Computed values

- Zr5N2 [C2/c], (331) surface: GGA-PBEsol workfunction 3.18 eV
- monoclinic Ag3BiSe4 [#12], (2 0 1) surface: r2SCAN+rVV10 workfunction 5.27 eV
- tetragonal Be2MoTa2 [#127], (3 1 0) surface: r²SCAN workfunction 4.44 eV
- orthorhombic GaNi2Tb6 [#71], (1 0 0) surface, spin polarisation off: r²SCAN workfunction 2.87 eV
- tetragonal Pt2Si, (2 1 3) surface: RPBE workfunction 4.98 eV [observed: Pt2Si (I4/mmm): work function = 5.17 eV (photoemission in ultrahigh vacuum)]
- trigonal Cu2LaScSi2 [#164], (10-13) surface: r²SCAN workfunction 3.39 eV
- TaNb6In [Pm-3], (201) surface: r²SCAN workfunction 4.06 eV
- cubic Pd3Se4 [#227], (1 1 1) surface: r2SCAN+rVV10 workfunction 5.03 eV
- cubic Laves phase Fe2Hf, (1 0 0) surface: r²SCAN workfunction 3.85 eV
- rock-salt LuS [#225], (1 0 0) surface: r2SCAN+rVV10 workfunction 2.43 eV
- hexagonal Hg3Th [#194], (21-30) surface: r²SCAN workfunction 4.08 eV
- orthorhombic Mo4VW4 [#69], (1 3 3) surface: r²SCAN workfunction 4.67 eV
- monoclinic IrZnZr2 [#11], (0 0 1) surface: r²SCAN workfunction 2.92 eV
- Y4SiSe3 [I4/mmm], (100) surface: r²SCAN workfunction 2.80 eV
- CrB-type AlHf, (0 1 1) surface: r²SCAN workfunction 3.90 eV
- rhombohedral CaOSc2 [#166], (10-17) surface: r²SCAN workfunction 2.91 eV